G-phase Al₁₂Mn (+0.75% biaxial strain in the (001) plane) was studied in LDA, where its DOS near E_F (about ±0.4 eV) equals 0.304 states/eV per atom. Within r2SCAN+D3(BJ), Ti2VSSe5 (P3m1) (on the lattice of Hf2VSSe5) is found to have a DOS near E_F (about ±0.2 eV) of 0.287 states/eV per atom, a spin polarisation near the Fermi level of 60.96 % and a largest local magnetic moment (spin contribution) of 1.483 μB. In the lab, LuPO4 (I41/amd) shows an optical gap of 8.6 eV (host exciton creation energy). zircon-type lutetium(III) phosphate (I4₁/amd) was studied in N12, where its computed direct band gap equals 6.532 eV. Within r2SCAN, Al₄B₃P₇ (Imm2) is found to have a directionally averaged hole effective mass (harmonic mean) of 0.320 m_e.